DFT results

r2SCAN+SOC predicts that Ta5Ge [Cmmm] has an average volume per atom of 17.5 Å3/atom.

r2SCAN-L gives Fe7Al2 [P-3m1] ((0001) in-plane biaxial strain of +2.4%) an average volume per atom of 12.3 Å3/atom.

PBEsol+U predicts that CsLiMnTe2 [I-4m2] (remark: not the ground state) has a magnetic moment of 1.00 μB per atom.

SCAN+rVV10 predicts that ordered PbS0.25Se0.75 [Pmmm] (remark: doubtful: it includes the strain energy of another functional's geometry) has a ΔHf of -0.57 eV/atom.

r²SCAN gives Cd7Sn [Fm-3m] (fixed Ag7Sn cell) a lowest Γ-point phonon frequency excluding acoustic modes (imaginary reported as negative) of 68.46 cm-1.

LDA gives Si4GeSn3 [Cm] (remark: without LO-TO splitting) a highest Γ-point phonon frequency of 427 cm-1.

PBEsol gives CaGa2SiN4 [I-42m] a static relative permittivity of 11.8.

r2SCAN+D3(BJ) predicts that ordered NaAl0.5Ga0.5S1.5Te0.5 [P1] (remark: doubtful: it includes the strain energy of another functional's geometry) has a ΔHf of -1.18 eV/atom.

PET-MAD-S 1.6 (machine-learned potential) predicts that ScVN2 [R-3m] has a lowest Γ-point phonon frequency excluding acoustic modes (imaginary reported as negative) of 205.8 cm-1.

PET-OMAD-S (machine-learned potential) gives LaGa3 [Pmmn] (remark: without LO-TO splitting) a highest Γ-point phonon frequency of 189 cm-1.

r²SCAN gives LuSc3In4 [I4/mmm] a lowest Γ-point phonon frequency excluding acoustic modes (imaginary reported as negative) of 37.01 cm-1.

PBEsol predicts that SnPb5Si4Ge2 [Cm] has a density of electronic states g(E) within roughly 0.4 eV on either side of the Fermi level of 0.116 states/eV per atom, a highest Γ-point phonon frequency of the simulation cell of 358.1 cm-1 and a Sn3Si2Ge–Pb3Si2Ge mixing energy (Imm2 endmembers as reference) of 10.91 meV atom⁻¹.

HSE06 gives ordered In0.6Al0.4As0.2Sb0.8 [R3m] (at 2 GPa) a calculated lowest direct bandgap of 0.414 eV.

optB88-vdW predicts that CrB-type strontium monosilicide has an average volume per atom of 27.7 Å3/atom. In experiments on SrSi (Cmcm), the volume is 27.64 Å³/atom (diffraction).

r²SCAN predicts that Mo6RhCu [Pm-3] has a calculated E_gap of 0.00 eV.

HSE06 gives HfTaTi2N4 [Cmmm] (fixed HfZrTi2N4 cell) a calculated E_gap of 0.00 eV.

HSE06 gives YW2Si2C [P4/mmm] a calculated E_gap of 0.00 eV.

PBEsol gives caesium calcium iodide [Cmcm] a ΔHf of -1.81 eV/atom.

PBEsol+SOC gives Cu2NiPbO4 [P2/m] (remark: not the ground state) a density of electronic states g(E) within roughly 0.2 eV on either side of the Fermi level of 0.159 states/eV per atom, a largest local spin magnetic moment μ_spin of 1.467 μ_B and a largest single-atom μ_orb (magnitude) of 0.125 μ_B.

r2SCAN+SOC gives IrB2 [P63/mmc] a ΔHf of -0.05 eV/atom.

LDA (VWN) predicts that CaAg2In [Fm-3m] (remark: doubtful) has a ⟨vF⟩ of 8.113 10⁵ m/s.

RS-DDH predicts that Sr2LaNbO6 [R-3] has a calculated E_gap of 5.38 eV.

M06-SX predicts that CaNi2Ga [R-3m] has a calculated E_gap of 0.00 eV.

B3PW91 gives ordered Cd0.5Zn0.5S [R3m] a calculated lowest direct bandgap of 2.715 eV.